First-principles data

Task: estimate the r²SCAN result for ZrAuIn (F-43m) (remark: without LO-TO splitting).
Answer: highest phonon wavenumber at q = 0 (without LO–TO splitting) 175 cm^-1

Q: What does r²SCAN give for CuLi<sub>2</sub>Sb (F-43m) (remark: without LO-TO splitting)?
A: The highest phonon wavenumber at q = 0 (without LO–TO splitting) is 360 cm^-1.

Q: What does r2SCAN+rVV10 give for Cs<sub>2</sub>N<sub>2</sub>Ti (Ibam) (remark: without LO-TO splitting)?
A: The highest phonon wavenumber at q = 0 (without LO–TO splitting) is 681 cm^-1.

Task: estimate the r2SCAN+rVV10 result for AlScSe3 (#12) (remark: without LO-TO splitting).
Answer: highest phonon wavenumber at q = 0 (without LO–TO splitting) 412 cm^-1

Q: What does r²SCAN give for Zr2O(PO4)2 (Cmce) (remark: without LO-TO splitting)?
A: The highest phonon wavenumber at q = 0 (without LO–TO splitting) is 1287 cm^-1.

Q: What does r2SCAN+rVV10 give for LiO<sub>3</sub>V (C2/m) (remark: without LO-TO splitting)?
A: The highest phonon wavenumber at q = 0 (without LO–TO splitting) is 945 cm^-1.

Q: What does r2SCAN+rVV10 give for Li<sub>2</sub>MoO<sub>3</sub>S (Pmn2<sub>1</sub>) (remark: without LO-TO splitting)?
A: The highest phonon wavenumber at q = 0 (without LO–TO splitting) is 909 cm^-1.

Task: estimate the r2SCAN+rVV10 result for NaAsF6 (Pn-3) (remark: without LO-TO splitting).
Answer: highest phonon wavenumber at q = 0 (without LO–TO splitting) 716 cm^-1

Task: estimate the r2SCAN+rVV10 result for Cl<sub>4</sub>NbOTl (C2) (remark: without LO-TO splitting).
Answer: highest phonon wavenumber at q = 0 (without LO–TO splitting) 723 cm^-1

Task: estimate the r2SCAN+rVV10 result for KBF4 (I41/amd) (remark: without LO-TO splitting).
Answer: highest phonon wavenumber at q = 0 (without LO–TO splitting) 1077 cm^-1

Task: estimate the r²SCAN result for O<sub>6</sub>TeW (R-3) (remark: without LO-TO splitting).
Answer: highest phonon wavenumber at q = 0 (without LO–TO splitting) 974 cm^-1

Task: estimate the r2SCAN+rVV10 result for AgSb2Se3Cl (C2/m) (remark: without LO-TO splitting).
Answer: highest phonon wavenumber at q = 0 (without LO–TO splitting) 221 cm^-1

Task: estimate the r2SCAN+rVV10 result for Ca<sub>2</sub>PdTe (R-3m) (remark: without LO-TO splitting).
Answer: highest phonon wavenumber at q = 0 (without LO–TO splitting) 229 cm^-1

Q: What does r²SCAN give for scheelite-type CaMoO<sub>4</sub> (remark: without LO-TO splitting)?
A: The highest phonon wavenumber at q = 0 (without LO–TO splitting) is 895 cm^-1.
Experiment gives it a highest zone-centre phonon of 880 cm⁻¹ (scheelite, powder, Raman).

Q: What does r2SCAN+rVV10 give for F<sub>6</sub>Na<sub>3</sub>Sc (P2<sub>1</sub>/c) (remark: without LO-TO splitting)?
A: The highest phonon wavenumber at q = 0 (without LO–TO splitting) is 523 cm^-1.

Q: What does r²SCAN give for FNbO<sub>2</sub> (Pma2) (remark: without LO-TO splitting)?
A: The highest phonon wavenumber at q = 0 (without LO–TO splitting) is 941 cm^-1.

Q: What does HSE give for As<sub>2</sub>LiMgY (P3m1) (remark: without LO-TO splitting)?
A: The highest phonon wavenumber at q = 0 (without LO–TO splitting) is 359 cm^-1.

Q: What does r2SCAN+rVV10 give for S<sub>2</sub>Sb (C2/m) (remark: without LO-TO splitting)?
A: The highest phonon wavenumber at q = 0 (without LO–TO splitting) is 479 cm^-1.

Task: estimate the r2SCAN+rVV10 result for MgSbTl (P4/nmm) (remark: without LO-TO splitting).
Answer: highest phonon wavenumber at q = 0 (without LO–TO splitting) 230 cm^-1

Q: What does r2SCAN+rVV10 give for OSSi (Cmc2<sub>1</sub>) (remark: without LO-TO splitting)?
A: The highest phonon wavenumber at q = 0 (without LO–TO splitting) is 1112 cm^-1.

Q: What does r2SCAN+rVV10 give for HNaO (P2<sub>1</sub>/c) (remark: without LO-TO splitting)?
A: The highest phonon wavenumber at q = 0 (without LO–TO splitting) is 3632 cm^-1.

Q: What does r²SCAN give for AgLuS<sub>3</sub>Zn (R3m) (remark: without LO-TO splitting)?
A: The highest phonon wavenumber at q = 0 (without LO–TO splitting) is 377 cm^-1.

Task: estimate the r²SCAN result for Hf<sub>2</sub>O<sub>6</sub>Si (Imm2) (remark: without LO-TO splitting).
Answer: highest phonon wavenumber at q = 0 (without LO–TO splitting) 902 cm^-1

Task: estimate the r²SCAN result for LiS<sub>2</sub>Sc (P-3m1) (remark: without LO-TO splitting).
Answer: highest phonon wavenumber at q = 0 (without LO–TO splitting) 424 cm^-1